Calculated properties

HSE06@PBE gives magnesium zinc oxide (MgZnO2) (Pmmn) a calculated bandgap energy of 4.25 eV. In the lab, MgZnO2 (alloy, P63mc) shows a band gap of 4.5 eV (film).
sX-LDA predicts that HfMo2Se8 (P-3m1) has a calculated bandgap energy of 0.48 eV.
hybrid DFT (HSE06) predicts that wurtzite ZnSe (P63mc) (uniaxial ε_[11-20] = +3%, ε⊥ = 0) has a calculated bandgap energy of 2.21 eV. Experimentally, ZnSe (P63mc) has a band gap of 2.87 eV (at 15 K, by transmission spectroscopy, on a single crystal).
DFT (r2SCAN) predicts that iridium cobalt palladium silicide (Ir2CoPdSi2) (P3m1) (-2% biaxial strain parallel to (0001)) has a calculated bandgap energy of 0.00 eV.